First-principles data

At the WC level, CaAgBi [P6₃mc] (remark: without LO-TO splitting) shows a top optical phonon of 206 cm⁻¹.
According to HSE06, InAl₃Ga₃P₄Sb₃ [Cm] (+3% (001) biaxial strain, out-of-plane dimension fixed) (remark: without LO-TO splitting) has a top optical phonon of 393 cm⁻¹.
At the HISS level, SrMgAg₂ [R3̄m] (remark: without LO-TO splitting) shows a top optical phonon of 236 cm⁻¹.
According to r2SCAN, stannite Cu₂MnSnS₄ (remark: without LO-TO splitting) has a top optical phonon of 342 cm⁻¹.
According to HSE06, La₂Rh₂Ag [P2/m] (remark: without LO-TO splitting) has a top optical phonon of 159 cm⁻¹.
According to SevenNet-l3i5 (machine-learned potential), Zr₃TaC [Pm3̄m] (using the Ti₃TaC cell parameters) (remark: without LO-TO splitting) has a top optical phonon of 710 cm⁻¹.
According to PET-MAD-S 1.6 (machine-learned potential), TaAlRu3 [Cmcm] (remark: without LO-TO splitting) has a top optical phonon of 331 cm⁻¹.
At the r2SCAN level, CuBC4N4 [P-43m] (remark: without LO-TO splitting) shows a top optical phonon of 2314 cm⁻¹.
At the HSE06 level, BAlAs₂ [Pmm2] ((001) in-plane biaxial strain of -3%) (remark: without LO-TO splitting) shows a top optical phonon of 666 cm⁻¹.
In the lab, CdS (F-43m) shows a highest zone-centre phonon of 246 cm⁻¹ (film, 4.1 nm, 100 K, in situ resonant Raman). According to r2SCAN, zinc-blende CdS [F-43m] (+3% biaxial strain in the (111) plane) (remark: without LO-TO splitting) has a top optical phonon of 218 cm⁻¹.
According to PET-OMAD-S (machine-learned potential), ZrPt₂Cu [I4/mmm] (remark: without LO-TO splitting) has a top optical phonon of 209 cm⁻¹.
According to PET-OMAD-S (machine-learned potential), NbMo [Imma] (remark: without LO-TO splitting) has a top optical phonon of 248 cm⁻¹.
At the r2SCAN level, RbKAuSb [P2₁/m] (using the RbKAuAs cell parameters) (remark: without LO-TO splitting) shows a top optical phonon of 196 cm⁻¹.
According to PBEsol, HfAg2 [P4/nmm] (at 2.5 GPa) (remark: without LO-TO splitting) has a top optical phonon of 176 cm⁻¹.
According to r2SCAN, ZnMg₃S₃Se [R3m] (remark: without LO-TO splitting) has a top optical phonon of 397 cm⁻¹.
At the MACE-MPA-0 (machine-learned potential) level, W4Ru3 [R3m] (remark: without LO-TO splitting) shows a top optical phonon of 181 cm⁻¹.
At the PBEsol level, ScTiPt4Al2 [P4/mmm] (remark: without LO-TO splitting) shows a top optical phonon of 306 cm⁻¹.
At the PET-OMat-S (machine-learned potential) level, Hf₂Co₃Al [Cmmm] (remark: without LO-TO splitting) shows a top optical phonon of 296 cm⁻¹.
According to PBEsol, MgAgScTe₃ [Cm] (remark: without LO-TO splitting) has a top optical phonon of 253 cm⁻¹.
According to MACE-MPA-0 (machine-learned potential), beta-NiMn (uniaxially strained by +1.5% along [111]) (remark: without LO-TO splitting) has a top optical phonon of 225 cm⁻¹.
At the PBEsol level, Ge₃C [R3̄m] (remark: without LO-TO splitting) shows a top optical phonon of 636 cm⁻¹.
According to PBEsol, MgZnIn₄O₈ [F4̄3m] (uniaxially strained by -2.25% along [111]) (remark: without LO-TO splitting) has a top optical phonon of 587 cm⁻¹.
At the PET-OMat-S (machine-learned potential) level, NaHg₂GaS₄ [I4̄2m] (remark: without LO-TO splitting) shows a top optical phonon of 324 cm⁻¹.
According to PET-OMat-S (machine-learned potential), YMnF6 [Fm-3m] (remark: without LO-TO splitting) has a top optical phonon of 572 cm⁻¹.
At the MACE-MPA-0 (machine-learned potential) level, CaMg₂Se₃ [Immm] (remark: without LO-TO splitting) shows a top optical phonon of 224 cm⁻¹.
According to PBEsol, Sn₂InN [R3m] (remark: without LO-TO splitting) has a top optical phonon of 291 cm⁻¹.
According to MACE-MPA-0 (machine-learned potential), Sm2Rh6BC [Fm-3m] (remark: without LO-TO splitting) has a top optical phonon of 501 cm⁻¹.
According to PBEsol, MnIrCoPb [F-43m] (at 12 GPa) (remark: without LO-TO splitting) has a top optical phonon of 222 cm⁻¹.
At the HSE06 level, WO₃ [P4̄2₁m] (remark: without LO-TO splitting) shows a top optical phonon of 1083 cm⁻¹.
At the r2SCAN level, Nb₂Ni [I4/mcm] ((100) in-plane biaxial strain of +0.8%) (remark: without LO-TO splitting) shows a top optical phonon of 306 cm⁻¹.
According to PBEsol, MgCu₂SiTe₄ [I4̄2m] (remark: without LO-TO splitting) has a top optical phonon of 352 cm⁻¹.
According to r²SCAN+D3(BJ), NbSnS₂Se₂ [P6̄m2] (remark: without LO-TO splitting) has a top optical phonon of 370 cm⁻¹.